Task: estimate the PET-OMat-S (machine-learned potential) result for cubic Li3Bi [Fm-3m] (remark: without LO-TO splitting).
Answer: top zone-centre optical mode 309 1/cm

Q: What does PBEsol give for ThHg2 [P63/mmc] (-3.6% biaxial strain in the (10-10) plane, other dimensions held) (remark: without LO-TO splitting)?
A: The top zone-centre optical mode is 154 1/cm.

Q: What does PET-OMat-S (machine-learned potential) give for rhombohedral intermetallic TiMo2Ni9 [No. 160] (remark: without LO-TO splitting)?
A: The top zone-centre optical mode is 267 1/cm.

Q: What does PET-MAD-S 1.6 (machine-learned potential) give for monoclinic ordered Mg0.5Cd0.25Zn0.25Se [No. 6] (+2% axial strain in the [100] direction) (remark: without LO-TO splitting)?
A: The top zone-centre optical mode is 295 1/cm.

Task: estimate the PBE result for orthorhombic In2GaPSb2 [No. 44] (sheared by +5.4% between the [100] and [001] axes) (remark: without LO-TO splitting).
Answer: top zone-centre optical mode 291 1/cm

Task: estimate the MACE-MPA-0 (machine-learned potential) result for tetragonal lanthanum iron scandium oxide (La2FeScO6) [No. 123] (remark: without LO-TO splitting).
Answer: top zone-centre optical mode 664 1/cm

Task: estimate the LDA result for alpha-GeTe [R3m] (at 1.5 GPa) (remark: without LO-TO splitting).
Answer: top zone-centre optical mode 122 1/cm
As measured, GeTe (rhombohedral, R3m) at ambient pressure has a highest zone-centre phonon of 122 cm⁻¹ (A1 mode, Raman).

Task: estimate the PET-MAD-S 1.6 (machine-learned potential) result for tetragonal GaAl2PAs2 [No. 119] (remark: without LO-TO splitting).
Answer: top zone-centre optical mode 412 1/cm

Q: What does PBE give for NbNO [I41md] (at 4 GPa) (remark: without LO-TO splitting)?
A: The top zone-centre optical mode is 774 1/cm.

Task: estimate the PBE result for CdZn3S4 [P3m1] (+1.6% uniaxial strain along [0001]) (remark: without LO-TO splitting).
Answer: top zone-centre optical mode 319 1/cm

Q: What does SevenNet-l3i5+D3(BJ) (machine-learned potential) give for monoclinic hafnium tin sulfide (HfSnS4) [No. 10] (+3% biaxial strain parallel to (100), zero out-of-plane strain) (remark: without LO-TO splitting)?
A: The top zone-centre optical mode is 307 1/cm.

Task: estimate the PET-OMat-S (machine-learned potential) result for monoclinic TaTi3Ge4Si4 [No. 5] (remark: without LO-TO splitting).
Answer: top zone-centre optical mode 387 1/cm

Task: estimate the MACE-MPA-0 (machine-learned potential) result for tetragonal intermetallic TaRuCoAl [No. 99] (external pressure of 6 GPa) (remark: without LO-TO splitting).
Answer: top zone-centre optical mode 358 1/cm

Q: What does PET-OMat-S (machine-learned potential) give for a sheet of Sn2GeSe6 (ε_biax = +6% in plane) (remark: without LO-TO splitting)?
A: The top zone-centre optical mode is 233 1/cm.

Task: estimate the SevenNet-0+D3(BJ) (machine-learned potential) result for half-Heusler TiNiSn (+1.5% (001) biaxial strain) (remark: without LO-TO splitting).
Answer: top zone-centre optical mode 216 1/cm
In the lab, unstrained TiNiSn (F-43m) shows a highest zone-centre phonon of 255 cm⁻¹ (Raman spectroscopy).

Q: What does PBEsol give for In5AlP4As2 [Cm] (remark: without LO-TO splitting)?
A: The top zone-centre optical mode is 395 1/cm.

Task: estimate the PET-OMAD-S (machine-learned potential) result for hexagonal WN [No. 187] (remark: without LO-TO splitting).
Answer: top zone-centre optical mode 469 1/cm

Q: What does MACE-MPA-0 (machine-learned potential) give for BaSrZrTiO6 [Pmmm] (remark: without LO-TO splitting)?
A: The top zone-centre optical mode is 744 1/cm.

Task: estimate the r2SCAN result for PtGeAs [F-43m] (remark: without LO-TO splitting).
Answer: top zone-centre optical mode 159 1/cm

Q: What does CHGNet 0.3.0 (machine-learned potential) give for Ta3SbN4O4 [Cm] (remark: without LO-TO splitting)?
A: The top zone-centre optical mode is 866 1/cm.

Q: What does PW91 give for trigonal BaSb2O6 [No. 162] (+2.4% (0001) biaxial strain) (remark: without LO-TO splitting)?
A: The top zone-centre optical mode is 594 1/cm.

Task: estimate the PBE result for RbSnF3 [Pm-3m] (remark: without LO-TO splitting).
Answer: top zone-centre optical mode 113 1/cm

Q: What does MACE-MPA-0 (machine-learned potential) give for trigonal Mo2Ru2CN3 [No. 156] (remark: without LO-TO splitting)?
A: The top zone-centre optical mode is 520 1/cm.

Task: estimate the SevenNet-0+D3(BJ) (machine-learned potential) result for cubic ZnTaSbO6 [No. 216] (remark: without LO-TO splitting).
Answer: top zone-centre optical mode 969 1/cm

Q: What does MACE-MPA-0 (machine-learned potential) give for LuNbO4 [Cmmm] (remark: without LO-TO splitting)?
A: The top zone-centre optical mode is 755 1/cm.

Task: estimate the PET-OMat-S (machine-learned potential) result for hexagonal-diamond Ge [P63/mmc] (remark: without LO-TO splitting).
Answer: top zone-centre optical mode 277 1/cm
As measured, it has a highest zone-centre phonon of 299 cm⁻¹ (4-layer polytype, powder, Raman).

Q: What does r2SCAN give for layered hexagonal AlN (-0.75% (10-10) biaxial strain) (remark: without LO-TO splitting)?
A: The top zone-centre optical mode is 709 1/cm.
Measurements on AlN (F-43m) find a highest zone-centre phonon of 646 cm⁻¹ (film, infrared spectroscopic ellipsometry).

Q: What does PBEsol give for half-Heusler ZrNiSn [No. 216] (remark: without LO-TO splitting)?
A: The top zone-centre optical mode is 231 1/cm.

Task: estimate the PBEsol result for gamma-Ge3N4 [No. 227] (+0.75% (001) biaxial strain) (remark: without LO-TO splitting).
Answer: top zone-centre optical mode 814 1/cm
Experiment gives unstrained Ge3N4 (Fd-3m) a highest zone-centre phonon of 854 cm⁻¹ (polycrystal, Raman).

Task: estimate the GFN1-xTB (tight binding) result for a sheet of MoSSe (ε_biax = -3% in plane) (remark: without LO-TO splitting).
Answer: top zone-centre optical mode 388 1/cm

Task: estimate the PET-OMAD-S+D3(BJ) (machine-learned potential) result for wurtzite GaSb (-0.5% (0001) biaxial strain) (remark: without LO-TO splitting).
Answer: top zone-centre optical mode 227 1/cm
In the lab, GaSb (F-43m) shows a highest zone-centre phonon of 226 cm⁻¹ (by Raman scattering, on a bulk sample).

Task: estimate the PET-MAD-S 1.6 (machine-learned potential) result for tetragonal cesium scandium chloride (CsScCl4) [No. 137] (remark: without LO-TO splitting).
Answer: top zone-centre optical mode 427 1/cm